| formula | symmetry | case | theory | calculated band gap [eV] | experiment |
|---|---|---|---|---|---|
| Ca₃La₄(101) surface | I4/mmm | 7.4 Å film | DFT-HSE06 | 0.00 | - |
| LiCN | Pnma | - | DFT-r2SCAN | 6.16 | - |
| Cd₅S₂Se₂Te | Cm | - | DFT-HSE06 | 1.22 | - |
| BaPb₂Te₃ | C2/m | - | TASK | 2.26 | - |
| Sc₅Pt₄Sn(110) surface | P4/mmm | 9.2 Å film | DFT-PBEsol | 0.00 | - |
| Ni₂AuZn(100) surface | Pmmn | 6.4 Å film | PBEsol+DMFT | 0.00 | - |
| BaGaAl(100) surface | P4/nmm | 6.7 Å film | DFT-r2SCAN | 0.00 | - |
| HfCo2BSi | I4mm | - | HISS | 0.00 | - |
| Zn₂HfSiO₆ | R3 | - | DFT (LDA) | 3.57 | - |
| ZrAuIn(110) surface | F-43m | 15.9 Å film | DFT-HSE06 | 0.00 | - |
| LaCu₂As₂ | Fmmm | - | mBEEF | 0.00 | - |
| corundum-type V₂O₃(10-11) surface | R-3c | 4.0 Å film | BEEF-vdW | 0.00 | bulk V2O3 (monoclinic, antiferromagnetic insulator, C2/c): band gap = 0.75 eV (single crystal, optical conductivity) |
| CaLa₂Ir | - | (11-20) film, about 8 Å thick (on the ordered crystal's own axes), with Y for the outermost Ca | DFT-PBEsol | 0.00 | - |
| CaCoSb₂ | - | (101) film, about 8 Å thick (on the ordered crystal's own axes) | DFT-PBEsol | 0.00 | - |
| Y2CoAg | P4/mmm | (110) surface, 9.5 Å film | DFT-HSE06 | 0.00 | - |
| AgZn₂AlO₄ | Fmm2 | - | B3LYP | 2.29 | - |
| Sc₂PtPd(110) surface | Fm-3m | 9.2 Å film | MS-PBEl | 0.00 | - |
| InGa₂AsSb₂(010) surface | Cm | 8.6 Å film | DFT-HSE06 | 1.41 | - |
| CoNiGe | Pmc2₁ | - | DFT-HSE06 | 0.00 | - |
| Nb2Sn | I4/mmm | (001) surface, 13.6 Å film | HISS | 0.00 | - |
| GeHfO₃(11-20) surface | R3m | 8.6 Å film | sX-LDA | 3.61 | - |
| BaAg₂SiSe₂Te₂(110) surface | Fmm2 | 14.5 Å film | HISS | 2.18 | - |
| Ba₂CdSb₂(100) surface | Cmc2₁ | 7.3 Å film | DFT-r2SCAN | 0.65 | - |
| Al₂BNP₂ | Cm | - | MGGAC | 0.97 | - |